MnFe2Al (I4/mmm); optB86b-vdW; magnetic moment per atom 0.00 Bohr magnetons per atom [expt.: MnFe2Al (Fm-3m): saturation moment per atom = 0.3425 μB (2 K, spontaneous magnetization)]
MnFePd2 (I4/mmm), in the unit cell of TiFePd2; r2SCAN; K_0 150 GPa
Fe2TeS6 (P42/mnm); optB88-vdW; N(E) within ~0.4 eV of E_F 0.688 states/eV per atom; spin polarisation in the vicinity of the Fermi level -16.91 %; largest atomic spin magnetic moment 1.841 μ_B
TeSe3O8 (Pm); PET-OMAD-S+D3(BJ) (machine-learned potential); atomic volume 13.7 A^3/atom
VNb7 (P4/mmm); HSE12; N(E) within ~0.2 eV of E_F 1.139 states/eV per atom
Cs4CrS4 (I-42m); PBEsol; atomic volume 35.3 A^3/atom
ordered Mg0.5Cd0.5BeTe2 (P3m1); r2SCAN; orientationally averaged effective hole mass (harmonic average) 0.374 mₑ
C18H10F2N2Se4 (P-1); r²SCAN+D3(BJ); heat of formation -0.07 eV atom⁻¹
TiNb11 (Immm), pressurized to 8 GPa; r2SCAN; lattice constant a 4.609 Å; lattice constant b 9.177 Å; c-axis length 9.725 Å; theoretical density 8.638 g/cm3; ⟨d_NN⟩ 2.788 Å; minimum first-shell coordination distance d_min of Ti 2.818 Å
VTi2Si2C5 (P3m1); MACE-MPA-0 (machine-learned potential) (remark: without LO-TO splitting); ω_max(Γ) 708 cm⁻¹
Ga4N2PAs (P3m1), 20% unlike-species pairs, P3m1 ordering; GAM; N(E) within ~0.4 eV of E_F 0.060 states/eV per atom
NiCo2Ir2ZnGa2 (P4mm); rVV10; N(E) within ~0.2 eV of E_F 0.539 states/eV per atom; spin polarisation in the vicinity of the Fermi level -33.49 %; largest atomic spin magnetic moment 0.881 μ_B
Mg2AgAlS4 (Ama2); HSE06; calculated band-gap energy 2.52 eV
ordered Cd0.8Hg0.2S0.8Te0.2 (Cm); Stillinger-Weber (force field); atomic volume 26.5 A^3/atom
La4Al2O (I4/mmm), in the unit cell of La4Ga2O; PBEsol; N(E) within ~0.2 eV of E_F 0.948 states/eV per atom
Ag2FeSnS4 (Fmm2), -2% (001) biaxial strain; PBEsol; magnetic moment per atom 0.00 Bohr magnetons per atom
RuAgCu2 (P2/m); HSE06; N(E) within ~0.2 eV of E_F 0.203 states/eV per atom; average electron speed at the Fermi level 9.384 10⁵ m/s
TiWNiAl5 (P2); rSCAN; N(E) within ~0.2 eV of E_F 0.566 states/eV per atom
CrFePt6 (P4/mmm), +0.8% (110) biaxial strain; v2-sregTM; magnetic moment per atom 0.94 Bohr magnetons per atom
La2Zn2Cu (C2/m); PBEsol; K_0 56 GPa
In2CoNiSn2 (R3m); MACE-MPA-0 (machine-learned potential); Voigt–Reuss–Hill shear modulus 40.00 GPa; isotropic Young's modulus in the Voigt–Reuss–Hill (VRH) scheme 102.7 GPa; C11 131.5 GPa; C12 52.54 GPa; C13 53.09 GPa; C33 131.1 GPa
KSmSe2 (R-3m); v2-sregTM; magnetic moment per atom 1.25 Bohr magnetons per atom
Mg4RuAu3 (P4/mmm); PBEsol+SOC (remark: doubtful: it includes the strain energy of another functional's geometry); heat of formation -0.37 eV atom⁻¹
MgTaCo2 (Fm-3m); HSEsol; calculated band-gap energy 0.00 eV